{"formula": "HfZrO4", "sg": "P-4m2, #115", "xc": "PW91", "computed energy band gap [eV]": 4.27}
{"formula": "Fe3Co2Pd", "sg": "P-3m1, #164", "xc": "DFT-PBEsol", "formation enthalpy [eV/atom]": 0.07}
{"formula": "MgCdZn2O4", "sg": "Pm, #6", "case": "-1% [001] uniaxial strain", "xc": "MACE-MPA-0 (machine-learned potential)", "atomic volume [Å³ per atom]": 13.3}
{"formula": "PbSnS2", "sg": "R3m, #160", "xc": "DFT (r2SCAN)", "electron effective mass [mₑ]": 0.40}
{"formula": "PtCuAl4", "sg": "I422, #97", "xc": "DFT (LDA)", "crystallographic density Dx [g/cm^3]": 6.777, "mean distance to the closest neighbouring atom [angstrom]": 2.546, "cell parameter a [angstrom]": 6.049, "lattice parameter c [angstrom]": 4.909, "average nearest-neighbor distance at the 10-coordinate Pt site [angstrom]": 2.564}
{"formula": "wurtzite GaAs", "sg": "P6_3mc, #186", "xc": "PET-OMat-S (machine-learned potential)", "elastic stiffness coefficient c44 [GPa]": 31.94, "VRH Poisson's ratio": 0.231, "empirical Vickers hardness estimate [GPa]": 5.720, "longitudinal sound speed in the polycrystalline material [km s⁻¹]": 4.635, "shear sound speed (polycrystalline) [km s⁻¹]": 2.741, "Debye temperature (elastic) [K]": 314.2, "experimental value": "GaAs (F-43m): Poisson's ratio 0.24, longitudinal speed of sound 5.15 km/s (acoustic velocity for backward Brillouin scattering), transverse speed of sound 3.35 km/s (300 K), Debye temperature 358 K (single crystal, 200 K, calorimetric); GaAs (sphalerite, F-43m): Knoop hardness 7.5 GPa (single crystal, 25 g load, varies with orientation)"}
{"formula": "TiNi2Al", "sg": "Fm-3m", "xc": "DFT-PBE", "remark": "without LO-TO splitting", "top zone-centre optical mode [1/cm]": 314}
{"formula": "SnSi3", "sg": "Fmm2, #42", "case": "+2% [001] uniaxial strain", "xc": "DFT (LDA)", "atomic volume [Å³ per atom]": 24.0}
{"formula": "Ca3AsSb", "sg": "Pmm2, #25", "case": "(001) biaxial strain, ε = +1%", "xc": "DFT-PBE", "computed energy band gap [eV]": 0.80}
{"formula": "Sb", "sg": "Cmmm, #65", "xc": "DFT (r2SCAN)", "atomic volume [Å³ per atom]": 29.4, "experimental value": "Sb (R-3m): volume 29.96 Å³/atom (4 K, diffraction)"}
{"formula": "half-Heusler MnPtSb", "xc": "DFT (LDA)", "wavenumber of the lowest-lying optical phonon at the Brillouin zone centre (negative if imaginary) [1/cm]": 175.2}
{"formula": "TiO2(B)", "sg": "C2/m", "case": "at 2 GPa", "xc": "hybrid DFT (HSE06)", "computed energy band gap [eV]": 4.33, "experimental value": "TiO2 (TiO2 (B), C2/m): band gap 3.0 eV (n-type)"}